Within r2SCANh, Mg2Ga2Te5 (space group P-3m1) is found to have a calculated least direct gap of 0.88 eV, a calculated band gap with spin-orbit coupling of 0.62 eV, a density of 5.02 g/cm³ and an energy above competing phases of 39 meV/atom. Bi17W3O33 (space group P1) was studied in Meep, on r2SCAN+U with the gap of HSE06, where its wire-grid extinction ratio at 365 nm equals 5.4 dB and its wire-grid transmittance at 365 nm equals 88 %. calcium-ferrite-type CaGa2O4 was studied in HSE, where its calculated least direct gap equals 5.13 eV. 1T-platinum disulphide was studied in r2SCAN+rVV10, where its lattice thermal conductivity along a at 300 K by the Boltzmann equation in r2SCAN equals 126.89 W/(m K), its lattice thermal conductivity along b at 300 K by the Boltzmann equation in r2SCAN equals 126.89 W/(m K), its lattice thermal conductivity along c at 300 K by the Boltzmann equation in r2SCAN equals 4.39 W/(m K), its free path beyond which half of the heat is carried at 300 K by the Boltzmann equation in r2SCAN equals 191.5 nm, its mean lattice thermal conductivity with one isotope of each element at 300 K by the Boltzmann equation in r2SCAN equals 88.26 W/(m K) and its share of the heat-carrying phonons' scattering that is by four-phonon collisions at 300 K by the Boltzmann equation in r2SCAN equals 3.8 %. As measured, PtS2 (P-3m1) has a thermal conductivity of 85.6 W/(m K) (film, 4 nm, in the basal plane, 295 K, optothermal Raman). Within HSE, tetragonal MgGaAlS4 (space group I-4, #82) is found to have a calculated least direct gap of 4.26 eV. Within r²SCAN, orthorhombic Ca2AlTiO5 (space group Ima2, #46) is found to have a least plasma energy over polarisations of 0.28 eV, a ratio of the second-greatest to the greatest of the three principal plasma energies of 1, a share of sunlight that a flat surface absorbs of 79 %, a transmittance of daylight through a film 10 nm thick of 96 %, a plasmonic quality −ε1/ε2 at 633 nm of 0.00 and a reflectance at 633 nm of 5 %. The (311) surface of Ta2Co6B (space group Fm-3m) was studied in r²SCAN, where its surface energy equals 2.90 J/m2. Within r2SCAN, harmonic, MnP-type NiSi (space group Pnma) is found to have a lowest optical phonon at Γ (negative if imaginary) by r2SCAN of 159 cm⁻¹, a highest phonon at Γ without the LO shift by r2SCAN of 413 cm⁻¹, a lowest phonon among the waves that double the cell (negative if imaginary) by r2SCAN of 112 cm⁻¹, a most imaginary phonon (negative, or 0 if there is none) by r2SCAN of 0 cm⁻¹, a top of the phonon spectrum by r2SCAN of 413 cm⁻¹ and a mean phonon frequency by r2SCAN of 264 cm⁻¹. In the lab, NiSi (Pnma) shows a highest zone-centre phonon of 398 cm⁻¹ (film, Raman scattering at room temperature). Within r²SCAN, cubic InNbO3 (110) (space group Fd-3m, #227) (remark: perhaps lowered by a distortion) is found to have a surface energy of 0.70 J/m2. tetragonal Ti5Si4 (space group P4_12_12, #92) was studied in r²SCAN, where its volume equals 15.1 Å³/atom. cubic ordered Mg0.75Hg0.25Te (space group P-43m, #215) was studied in r2SCAN+rVV10, where its density equals 4.83 g/cm³, its energy above competing phases equals 10 meV/atom and its cohesive energy equals 2.81 eV/atom. monoclinic TiSeBr (space group P2_1/m, #11) was studied in r2SCAN+D4, where its density equals 4.76 g/cm³, its energy above competing phases equals 28 meV/atom and its states at Fermi level equals 0.26 per eV per atom. hexagonal Zr5Sn3N (space group P6_3/mcm, #193) was studied in r²SCAN, where its shear modulus equals 75 GPa and its Young's modulus equals 188 GPa. monoclinic SrTe3O8 (space group C2/c, #15) was studied in HSE, where its calculated band gap equals 4.03 eV. Within r2SCAN+rVV10, monoclinic PbNb2O6 (lead niobate) (space group C2/c, #15) is found to have a bulk modulus of 110 GPa. Within HSE, rhombohedral ScInTe2 (space group R-3m, #166) is found to have a net moment of 0.00 μB/atom.